When Ca<sub>5</sub>MgTe<sub>6</sub> (C2/m, No. 12) (at 300 K) is calculated with r2SCAN+rVV10, the phononic part of the thermal conductivity for heat flow along the crystallographic a axis is 4.9 W m-1 K-1, the b-axis lattice thermal conductivity is 4.6 W m-1 K-1 and the κ<sub>lat</sub> (c axis) is 4.8 W m-1 K-1. When Ca<sub>2</sub>Sb (I4/mmm, No. 139) (at 600 K) is calculated with r2SCAN+rVV10, the phononic part of the thermal conductivity for heat flow along the crystallographic a axis is 2.0 W m-1 K-1, the b-axis lattice thermal conductivity is 2.0 W m-1 K-1 and the κ<sub>lat</sub> (c axis) is 1.5 W m-1 K-1. When YSiF<sub>7</sub> (P2<sub>1</sub>, No. 4) (at 600 K) is calculated with r²SCAN, the lattice thermal conductivity is 1.5 W m-1 K-1, the lattice thermal conductivity κ<sub>pure</sub> of isotopically pure material is 1.5 W m-1 K-1, the lattice thermal conductivity at a crystallite size of 100 nm is 1.4 W m-1 K-1, the phononic thermal diffusivity is 0.47 mm²/s, the constant-volume volumetric heat capacity ρc_v is 3.10 MJ/(m³ K) and the heat-capacity-weighted anharmonic linewidth-to-frequency ratio in percent is 6.0. We ran r²SCAN on Tm<sub>2</sub>OS<sub>2</sub> (P2<sub>1</sub>/c, No. 14) (at 300 K) and found that its lattice thermal conductivity is 3.8 W m-1 K-1, its lattice thermal conductivity κ<sub>pure</sub> of isotopically pure material is 3.8 W m-1 K-1, its lattice thermal conductivity at a crystallite size of 100 nm is 2.5 W m-1 K-1, its phononic thermal diffusivity is 1.9 mm²/s, its constant-volume volumetric heat capacity ρc_v is 1.99 MJ/(m³ K) and its heat-capacity-weighted anharmonic linewidth-to-frequency ratio in percent is 1.6. We ran r²SCAN on Na<sub>5</sub>Y<sub>4</sub>Si<sub>4</sub>O<sub>16</sub>F (I-4, No. 82) (at 300 K) and found that its phononic part of the thermal conductivity for heat flow along the crystallographic a axis is 1.6 W m-1 K-1, its b-axis lattice thermal conductivity is 1.6 W m-1 K-1 and its κ<sub>lat</sub> (c axis) is 1.9 W m-1 K-1. When CsLaS<sub>2</sub> (R-3m, No. 166) (at 300 K) is calculated with r2SCAN+rVV10, the lattice thermal conductivity is 3.2 W m-1 K-1, the lattice thermal conductivity κ<sub>pure</sub> of isotopically pure material is 3.2 W m-1 K-1, the lattice thermal conductivity at a crystallite size of 100 nm is 2.3 W m-1 K-1, the phononic thermal diffusivity is 2.6 mm²/s, the constant-volume volumetric heat capacity ρc_v is 1.23 MJ/(m³ K) and the heat-capacity-weighted anharmonic linewidth-to-frequency ratio in percent is 1.7. When Rh<sub>2</sub>S<sub>3</sub> (R-3c, No. 167) (at 300 K) is calculated with r²SCAN, the lattice thermal conductivity is 26 W m-1 K-1, the lattice thermal conductivity κ<sub>pure</sub> of isotopically pure material is 26 W m-1 K-1, the lattice thermal conductivity at a crystallite size of 100 nm is 12 W m-1 K-1, the phononic thermal diffusivity is 12 mm²/s, the constant-volume volumetric heat capacity ρc_v is 2.18 MJ/(m³ K) and the heat-capacity-weighted anharmonic linewidth-to-frequency ratio in percent is 0.39. When Gd<sub>3</sub>GaO<sub>6</sub> (Cmc2<sub>1</sub>, No. 36) (at 300 K) is calculated with r²SCAN, the lattice thermal conductivity is 5.0 W m-1 K-1, the lattice thermal conductivity κ<sub>pure</sub> of isotopically pure material is 5.1 W m-1 K-1, the lattice thermal conductivity at a crystallite size of 100 nm is 3.1 W m-1 K-1, the phononic thermal diffusivity is 2.1 mm²/s, the constant-volume volumetric heat capacity ρc_v is 2.41 MJ/(m³ K) and the heat-capacity-weighted anharmonic linewidth-to-frequency ratio in percent is 2.0. In experiments on it, the thermal conductivity is 3.2 W/(m K) (polycrystal, 98% dense, 295 K, laser flash).